compound	space group	case	experiment	method	remark	highest-frequency Γ mode without LO–TO splitting [1/cm]
rock-salt ZnO	Fm-3m	-2% biaxial strain in the (110) plane	ZnO (P63mc): highest zone-centre phonon = 552 cm⁻¹ (the silent B1 mode, at 10 K, by inelastic neutron scattering, on a single crystal)	PBE	without LO-TO splitting	278
zinc-blende GaN	F-43m	-	highest zone-centre phonon = 552 cm⁻¹	PBE	without LO-TO splitting	517
cubic Ba2AgSb	#225	under +2.25% shear between [110] and [001]	-	PET-OMat-S (machine-learned potential)	without LO-TO splitting	91
tetragonal lithium indate	-	+2% [001] uniaxial strain	-	r2SCAN	without LO-TO splitting	573
orthorhombic La3Sn2N3O4	#71	-	-	MACE-MPA-0 (machine-learned potential)	without LO-TO splitting	763
α-CdSO4	Pmn21	+1.5% biaxial strain in the (001) plane	-	PET-OMAD-S (machine-learned potential)	without LO-TO splitting	1098
L12 NbRu3	Pm-3m	at 10 GPa	-	PBEsol	without LO-TO splitting	230
iron monoselenide	-	nanosheet, in-plane εxx = εyy = +2%	-	PET-OMAD-S (machine-learned potential)	without LO-TO splitting	323
ordered Hf0.75Ti0.25S2	-	nanosheet, in-plane εxx = εyy = -1%	-	MACE-MPA-0+D3(BJ) (machine-learned potential)	without LO-TO splitting	352
cubic perovskite barium zirconium oxide	-	under uniaxial strain of +2.4% in the [111] direction, other dimensions fixed	unstrained BaZrO3 (cubic perovskite, Pm-3m): highest zone-centre phonon = 516 cm⁻¹ (single crystal, infrared reflectivity with Kramers-Kronig analysis)	revPBE	without LO-TO splitting	448
ZrSSe	P3m1	+2.4% uniaxial strain along [11-20], other dimensions held	-	PET-OMAD-S+D3(BJ) (machine-learned potential)	without LO-TO splitting	314
rhombohedral RuCoNi2	#160	-	-	MACE-MPA-0 (machine-learned potential)	without LO-TO splitting	257
orthorhombic K4CuCrS4	#23	-	-	LDA	without LO-TO splitting	358
tetragonal TiGaAl	#109	-	-	PET-OMAD-S (machine-learned potential)	without LO-TO splitting	343
monoclinic TaSbSe5	#10	-	-	MACE-MPA-0 (machine-learned potential)	without LO-TO splitting	240
hexagonal SrAu5	#191	-	-	r2SCAN	without LO-TO splitting	171
cubic LiOsSn2O6	#225	-	-	PBE	without LO-TO splitting	771
MoTe4Br	-	nanosheet, -1% in-plane uniaxial strain perpendicular to the shortest lattice vector	-	SevenNet-0 (machine-learned potential)	without LO-TO splitting	205
TiSnS2Se2	-	nanosheet	-	PBEsol	without LO-TO splitting	343
Cd5ZnS2Se4	P3m1	-	-	Stillinger-Weber (force field)	without LO-TO splitting	371
monoclinic ordered HfS1.25Te0.75	#8	-	-	PET-OMat-S (machine-learned potential)	without LO-TO splitting	307
trigonal ordered MoSSe0.5Te0.5	#156	-	-	r2SCAN+rVV10	without LO-TO splitting	447
carbon	-	nanosheet, in-plane εxx = εyy = +1.6%	-	AM05	without LO-TO splitting	1516
tetragonal NiAl2	#139	(001) biaxial strain, ε = +0.5%	-	PBEsol	without LO-TO splitting	454